- H<sub>6</sub>Na<sub>2</sub>Pd(111) surface in Fm-3m, 4.2 Å film: r2SCAN meta-GGA electron affinity 1.95 eV
- CrPTa in P-62m: rMS-RPBEl volume per atom 13.1 A^3/atom
- AuNiSn<sub>2</sub>(010) surface in Pmmn, 9.0 Å film: SevenNet-l3i5 (machine-learned potential) surface energy γ 0.58 J/m2
- Cu<sub>5</sub>Pd<sub>4</sub>(010) surface in Immm, 8.0 Å film: r²SCAN+SOC (remark: doubtful: it includes the strain energy of another functional's geometry) surface energy γ 1.89 J/m2
- Rh<sub>2</sub>SnY(100) surface in I4/mmm, 11.1 Å film: r2SCAN meta-GGA calculated band gap 0.00 eV
- MnNaO<sub>6</sub>Si<sub>2</sub> in C2/c, point defect V<sub>O</sub><sup>×</sup> (site 1 of 3), 40-atom cell: r²SCANh calculated largest E<sub>g</sub> near the Fermi energy 1.501 eV, calculated energy gap between occupied and unoccupied states 1.501 eV, M<sub>tot</sub> per cell 16 Bohr magnetons, largest on-site spin moment 4.116 Bohr magnetons
- MoNb(311) surface in Fd-3m, 7.7 Å film: optB88-vdW electronic DOS in a window of about ±0.2 eV centered on the Fermi energy 1.006 states/eV per atom
- AlInN<sub>4</sub>ScY in Cm, point defect O<sub>N</sub> (next to 2 Al, 1 In, 1 Sc and 2 Y), 1 in 16: MACE-MPA-0 (machine-learned potential) substitutional energy -3.24 eV
- In2Te3 in R-3c, (0001) surface, 10.0 Å film: HSE03 calculated band gap 0.53 eV; vs lab value: bulk In2Te3 (α, F-43m): band gap = 1.2 eV (0 K)
- GaNiO<sub>3</sub> in R-3: r2SCAN meta-GGA volume per atom 9.4 A^3/atom
- Ca<sub>2</sub>Si<sub>2</sub>SrZn<sub>2</sub>(11-20) surface in R-3m, 8.3 Å film: r²SCAN+SOC (remark: doubtful: it includes the strain energy of another functional's geometry) surface energy γ 0.96 J/m2
- HfIn<sub>6</sub>Zr<sub>5</sub> in Immm: HISS electronic DOS in a window of about ±0.4 eV centered on the Fermi energy 0.463 states/eV per atom
- Mo<sub>3</sub>NbS<sub>4</sub>Se<sub>4</sub> in Cm, ultrathin sheet, 1 layer: rVV10 E<sub>form</sub> -0.73 eV atom⁻¹
- CoFeGaRh in F-43m: r2SCAN meta-GGA a 5.863 Å, density ρ 9.473 g/cm³, average nearest-neighbour interatomic distance 2.539 Å, minimum nearest-neighbour distance 2.539 Å
- 1T-hafnium(IV) sulfide, ultrathin sheet, 3 layers: DFT-LDA electron affinity 5.46 eV
- Pb<sub>4</sub>S<sub>2</sub>Se<sub>3</sub>Sn in R3m, point defect Bi<sub>Se</sub> (site 3 of 3), 1 in 12: GGA-PBEsol substitutional energy 1.86 eV
- TaSn2S3Se3 in P3m1, As substituting for Se (site 1 of 3), 1 in 12: r²SCAN+D3(BJ) electronic DOS in a window of about ±0.4 eV centered on the Fermi energy 0.275 states/eV per atom
- Nb5In2 in C2/m, (100) surface, 5.0 Å film: HSE06 hybrid DFT work function 3.68 eV
- Hf6CO2 in P-31m: GGA-PBEsol electronic DOS in a window of about ±0.4 eV centered on the Fermi energy 0.728 states/eV per atom, shear modulus (VRH average) 84.76 GPa, isotropic Young's modulus in the Voigt–Reuss–Hill (VRH) scheme 220.0 GPa, C11 303.8 GPa, C12 121.9 GPa, C13 117.8 GPa
- FI<sub>2</sub>La in P6<sub>3</sub>/mmc, ultrathin sheet, 1 layer: BLYP+D3(BJ) E<sub>form</sub> -2.83 eV atom⁻¹
- Ga3Bi in P63/mmc, (10-10) surface, 5.7 Å film: GGA-PBEsol average nearest-neighbour interatomic distance 2.899 Å, separation of the film's two opposite outermost atomic planes 3.724 Å, minimum nearest-neighbour distance 2.865 Å
- Zn3Ta2O8 in C2/c, Sn substituting for Ta, 1 in 4: r²SCAN+rVV10 M<sub>tot</sub> per cell 1 Bohr magnetons, largest on-site spin moment 0.313 Bohr magnetons
- Sc<sub>4</sub>ZnZr(110) surface in P4/mmm, 9.1 Å film: r2SCAN meta-GGA electronic DOS in a window of about ±0.2 eV centered on the Fermi energy 1.365 states/eV per atom
- CdCsHgRbSb<sub>2</sub> in P3m1, point defect V<sub>Rb</sub><sup>×</sup>, 24-atom cell, from the pure elements: r²SCAN+D3(BJ)-ATM (remark: doubtful: it includes the strain energy of another functional's geometry) E<sub>form</sub> 2.59 eV
- ZnVO3 in Pnma, (001) surface, 5.0 Å film: HSEsol (remark: doubtful: this k-mesh is coarse for a metal) ionization energy 6.40 eV
- beta-beryllium monoxide, point defect Pt<sub>Be</sub>, 3.12% Pt: rev-vdW-DF2 M<sub>tot</sub> per cell 1.999 Bohr magnetons, largest on-site spin moment 1.204 Bohr magnetons
- D022 TaPd3 in I4/mmm, Mg substituting for Pd (site 1 of 2), 1 in 27: r2SCAN meta-GGA substitutional energy 0.65 eV
- IrRh2 in I41/amd: HSE06 hybrid DFT (remark: doubtful: it includes the strain energy of another functional's geometry) E<sub>form</sub> -0.01 eV atom⁻¹
- AuI<sub>4</sub>O<sub>12</sub>Rb in C2, point defect Au<sub>I</sub><sup>×</sup> (site 1 of 2), 36-atom cell: DD-PBE0 calculated largest E<sub>g</sub> near the Fermi energy 3.600 eV, calculated energy gap between occupied and unoccupied states 3.600 eV, M<sub>tot</sub> per cell 2 Bohr magnetons, largest on-site spin moment 0.825 Bohr magnetons; vs lab value: undoped AuI4O12Rb (C2): band gap = 2.5 eV
- Cd<sub>3</sub>Mg<sub>2</sub>S<sub>4</sub>Se in Imm2, point defect P<sub>S</sub> (site 2 of 4), 1 in 20: r²SCANh calculated largest E<sub>g</sub> near the Fermi energy 1.582 eV, calculated energy gap between occupied and unoccupied states 1.001 eV, M<sub>tot</sub> per cell 1 Bohr magnetons, largest on-site spin moment 0.433 Bohr magnetons
- NbSeTi in P4/nmm, ultrathin sheet, 2 layers: MS-B86bl electronic DOS in a window of about ±0.2 eV centered on the Fermi energy 0.602 states/eV per atom
- GeMnSc in P31m: GGA-PBEsol electronic DOS in a window of about ±0.4 eV centered on the Fermi energy 0.639 states/eV per atom, spin polarization near the Fermi level -24.35 %, largest on-site spin moment 2.231 Bohr magnetons